First-principles data

MnFeNi6 in P4/mmm (+2.4% shear strain between [110] and [001]) was studied in MEAM (force field), where its energy relative to the unstrained cell equals 2.041 meV/atom and its shear stress equals 2.420 GPa.
the tantalum zinc tin carbide Ta4ZnSnC2 in P-6m2 was studied in PET-OMAD-S (machine-learned potential), where its lowest optical phonon at the zone centre (negative if imaginary) equals 46.79 cm⁻¹.
ZrHf4Co in P4/mmm was studied in r²SCAN, where its lattice constant a equals 3.173 Å, its lattice constant c equals 11.95 Å, its density equals 11.93 g/cm³, its mean distance to the nearest neighbour equals 2.920 Å, its shortest distance from Zr to its first shell of neighbours equals 3.173 Å and its longest distance from Zr to its first shell of neighbours equals 3.220 Å.
pre-perovskite PbTiO3 in I4/m (at 20 GPa) was studied in r²SCAN, where its volume equals 12 Å³ per atom. Measurements on PbTiO3 (I4/m) at ambient pressure find a volume of 14.65 Å³/atom (293 K, diffraction).
Within HSE, Ag2ZnSnOTe3 in Cm is found to have a theoretical band gap of 0.0 eV.
Within HSE, the potassium barium phosphide KBaP in F-43m (-1.2% biaxial strain in the (110) plane) is found to have a density of 3.145 g/cm³, a mean distance to the nearest neighbour of 3.271 Å, a shortest distance from Ba to its first shell of neighbours of 3.269 Å, a longest distance from Ba to its first shell of neighbours of 3.309 Å and a strain normal to the (110) plane of 1.025 %.
Within PET-OMat-S (machine-learned potential), thallium antimony ditelluride in R-3m is found to have a volume of 35 Å³ per atom. As measured, it has a volume of 32.93 Å³/atom (diffraction).
Within PBEsol+DMFT, the Mn-Ir-Pt compound MnIrPt6 in I4/mmm (-1.2% biaxial strain in the (001) plane) is found to have a largest lasting moment of a d shell in the paramagnet of 4.256 μB and a largest instantaneous moment of a d shell of 4.330 μB.